We ran LDA on rhombohedral Ga$_{2}$Al$_{3}$As$_{5}$ (space group #160) (lattice fixed to that of In$_{2}$Al$_{3}$As$_{5}$) and found that its harmonic average of the effective mass of holes over crystal directions is 0.094 m_e. We ran LDA on orthorhombic In$_{3}$Ga (space group #65) (P = 3 GPa) and found that its density of electronic states g(E) within roughly 0.2 eV on either side of the Fermi level is 0.405 states/eV per atom. We ran SCAN on NaCl-type ZnTe and found that its atomic volume is 23 Å^3/atom. In the lab, ZnTe (F-43m) shows a volume of 28.08 Å³/atom (diffraction). When tetragonal Fe$_{2}$OSe (space group #123) is calculated with LDA (remark: not the ground state), the density of electronic states g(E) within roughly 0.2 eV on either side of the Fermi level is 1.007 states/eV per atom, the average v$_{F}$ is 3.000 10⁵ m/s, the spin polarisation near the Fermi level is -52.74 % and the maximum local spin moment is 2.612 Bohr magnetons.